Compound, Space group, System, Theory, Remark, Result, lab value
Ir₄Ca₃Si₄, I4̄3m, -, DFT (r2SCAN), -, volume per atom 19 Å^3/atom, volume 18.55 Å³/atom (diffraction)
pyrochlore Y2Ti2O7, Fd-3m, -, a search for surface states (r2SCAN), -, computed in-gap extent of unoccupied surface states below the bulk CBM 0.00 eV; computed band gap narrowing due to occupied surface states 0.19 eV; computed combined extension of occupied and unoccupied surface states into the gap 0.19 eV, -
VTe, P4/nmm, -, r2SCAN+rVV10, -, interlayer sliding barrier 6.83 meV/Å²; barrier height for layer gliding (at the higher-barrier gap where there are two) 6.83 meV/Å², -
GeAs₄Se₈, F4̄3m, -, DFT (r2SCAN), -, r2SCAN electronic dielectric constant 13.82, -
LuTlS₂, R3̄m, -, DFT (r2SCAN), -, mass per unit volume 7.35 g cm⁻³; energy relative to competing phases -36 meV atom⁻¹; energy of cohesion 4.76 eV/atom, -
InGdO₃, P6₃cm, interstitial fluorine, DFT (r2SCAN), may include the filling of a band, F–host binding energy for a single guest atom 0.90 eV, -
CrNiTe₄, P2/m, (100) facet, r2SCAN+rVV10, -, work function φ 5.1 eV, -
Ti₂SiC MAX phase, -, -, DFT (r2SCAN), -, bulk elastic modulus 175 GPa, -
Co₄YB, P6/mmm, -, revTPSS, -, mass per unit volume 7.77 g cm⁻³; N(E_F) 1.10 per eV per atom, -
CsCl-type HgCa, Pm3̄m, -, r2SCAN+rVV10, -, E_form -0.6 eV/atom, "formation enthalpy -114 kJ/mol (298 K, Knudsen effusion mass spectrometry)"
NaRbSe₂O₇, P1̄, -, DFT (r2SCAN), -, mass per unit volume 3.58 g cm⁻³; energy relative to competing phases -8 meV atom⁻¹; energy of cohesion 3.62 eV/atom, -
Sr3Cu2Sc2O5S2, I4/mmm, -, "HSE06 with spin-orbit coupling where it matters, at 300 K", -, electron density-of-states effective mass (HSE06) 0.39 mₑ, -
Al₃₁AuO₄₈, R3, -, PBE0, -, E_form -3.0 eV/atom, -
MoCa₃O₆, R3̄, interstitial iron, "r2SCAN, against HSE06's band edges", -, distance of the deepest charge transition level from the closer band edge 1.98 eV, -
La5Sn2O12, C2/m, -, DFT (r2SCAN), -, mass loss as O₂ in the first decomposition step 0.7 %, -
Mo₂V₂C₃, C2/m, -, DFT (r2SCAN), -, G 166 GPa; Young's modulus of elasticity 409 GPa, -